Computed values

alpha-cristobalite GeO2 in P41212 by DFT-HSE06 => calculated widest gap near the Fermi level 5.497 eV, calculated gap between filled and empty levels 5.497 eV; vs expt.: GeO2 (rutile, P42/mnm): band gap = 4.68 eV (10 K, optical absorption)